DFT results

1. zinc-blende GaP (F-43m): LAK V/N 21.0 Å³ per atom [experimental value: volume 20.24 Å³/atom (diffraction)]
2. CuMgCaS3 (P-6): PBEsol V/N 20.4 Å³ per atom
3. TiHfCSi (R3m), +1.5% (0001) biaxial strain: r2SCAN V/N 14.5 Å³ per atom
4. tetragonal WO3 (P4/ncc): LDA V/N 13.1 Å³ per atom [experimental value: volume 13.74 Å³/atom (diffraction)]
5. Zr2Hf5C7 (C2/m), -2% (100) biaxial strain: PET-OMAD-S (machine-learned potential) V/N 12.0 Å³ per atom
6. Pb2HgSTe2 (P3m1): PET-MAD-S 1.6 (machine-learned potential) V/N 39.4 Å³ per atom
7. Ga2InSc2La2N7 (Imm2): PBEsol V/N 12.9 Å³ per atom
8. Al3NiLa (I4mm): revPBE V/N 19.8 Å³ per atom
9. rutile-type IrO2: optB88-vdW V/N 11.0 Å³ per atom [experimental value: volume 10.68 Å³/atom (diffraction)]
10. HfNBr (Pmmn), at 2 GPa: optB88-vdW V/N 20.1 Å³ per atom [experimental value: HfNBr (Pmmn) at ambient pressure: volume 21.12 Å³/atom (diffraction)]
11. MgSiN2 (R3m), +3% (0001) biaxial strain: rSCAN V/N 11.3 Å³ per atom
12. LiTi3O4 (Cmmm), at 5 GPa: SevenNet-0 (machine-learned potential) V/N 9.1 Å³ per atom